pyrochlore Ca2Ir2O7 (pH: 0) was studied in a Pourbaix diagram (r2SCAN, with tabulated energies of ions and oxides), where its driving force to decompose in water at pH 0 and 1.23 V equals 0.32 eV per atom, its share of its atoms other than O and H that dissolve or leave as gas at pH 0 and 1.23 V equals 50 % and its volume of the solids with oxygen that it turns into at pH 0 and 1.23 V, over its own equals 0.5.